Simulation summary

| Compound | Symmetry | Case | Theory | Remark | Result | experimental value |
|---|---|---|---|---|---|---|
| reedmergnerite (NaSi₃BO₈) | - | - | r2SCAN+rVV10 for the defects, against the other code's G0W0 band edges | - | p-type doping limit above G0W0's valence-band top 3.35 eV; n-type doping limit below G0W0's conduction-band bottom 1.94 eV | - |
| NaLiGd2Mg2Si2O8F4 | I41/acd | - | r2SCAN | the magnetic order is undecided | net magnetic moment 0.0 μB/atom | - |
| rhombohedral Ca₂IrSi | R3m | - | r2SCAN+rVV10 | - | bulk modulus 40 GPa | - |
| (13-1)-oriented monoclinic CuPt₂O₃ surface | C2/m | - | r2SCAN | - | adsorption energy of H2O by r2SCAN -0.85 eV; adsorption energy of NH3 by r2SCAN -1.64 eV; adsorption energy of H2O less that of NH3 by r2SCAN 0.80 eV | - |
| triclinic Mn₄₀Fe₁₅Be | P1 | - | r2SCAN | - | volume 13 Å³/atom | - |
| orthorhombic KSnO(AsO₄) | Pna2₁ | - | r2SCAN | - | bulk modulus 71 GPa | - |
| orthorhombic AgHgSI | P2₁2₁2₁ | - | r2SCAN+rVV10 | - | bulk modulus 27 GPa | - |
| (110)-oriented tetragonal Ti₈C₃N₄ surface | I4/mmm | - | r2SCAN | - | surface energy 1.8 J/m2 | - |
| triclinic (CPSF₆)(C₂PF₆)(C₂SF₆)₁₄ | P1 | - | r2SCAN+rVV10 | - | net magnetic moment 0.0 μB/atom | - |
| monoclinic HfTa₂Nb₂W₁₂Os₂ | C2/m | - | r2SCAN | - | net magnetic moment 0.0 μB/atom | - |
| BaGeO3 | P21 | - | r2SCAN | - | shear modulus 26 GPa; Young's modulus 67 GPa | - |
| Co3Ni8IrSb12 | P-31m | - | r2SCAN | the magnetic order is undecided | net magnetic moment 0.0 μB/atom | - |
| hexagonal RuOF₂ | P6/mmm | - | r2SCAN | - | volume 22 Å³/atom | - |
| 3C-SiC | - | - | r2SCAN+rVV10 | - | volume 10 Å³/atom | volume 10.35 Å³/atom (diffraction) |
| GaAlSb2 | I-42d | - | r2SCAN with spin-orbit coupling | - | split-off energy of the valence edge in r2SCAN 0.681 eV; spin splitting at the valence edge in r2SCAN 0.000 meV; linear coefficient of the valence edge's spin splitting in r2SCAN 0.03 eV Å; share of Rashba's pattern in the valence edge's spins in r2SCAN 0.00 %; spin splitting at the conduction edge in r2SCAN 11 meV | - |
| triclinic Ag₁₅Sn₇TcBSe₈S₁₆ | P1 | - | r2SCAN+rVV10 | - | formation energy -0.2 eV/atom | - |
| tetragonal CuGaCl₄ | I-4 | - | HSE06 | - | formation energy -1.1 eV/atom | - |
| tetragonal Cd₄TeSeS₂ | I-42m | - | DD-RSH-CAM with spin-orbit coupling | - | computed excess of the least direct gap over the band gap by DD-RSH-CAM 0.00 eV | - |
| trigonal K₂OsF₆ | P-3m1 | - | r2SCAN | the magnetic order is undecided | largest atomic moment 1.04 μB; magnetisation 0.00 T; lead of parallel spins over the best other order -1 meV per magnetic atom | - |
| orthorhombic BaLaAg₁₀ | Pmmm | - | r2SCAN | - | net magnetic moment 0.0 μB/atom | - |
| orthorhombic Y2Mo3O12 | Pbcn | - | r2SCAN | - | net magnetic moment 0.0 μB/atom | - |
| Ho2Rh12As7 | P-3 | (3-2-11) surface | r2SCAN | - | surface energy 1.3 J/m2 | - |
| tetragonal GeSi₄C₅ | I-4 | - | HSE06 | - | computed least direct gap 2.93 eV; computed band gap with spin-orbit coupling 2.31 eV | - |
| orthorhombic Ni₁₀Ge₂BTe₃ | Amm2 | - | r2SCAN | the magnetic order is undecided | largest atomic moment 0.27 μB; magnetisation 0.04 T; size of the spin polarisation at Fermi level 17 %; lead of parallel spins over the best other order 0.0 meV per magnetic atom | - |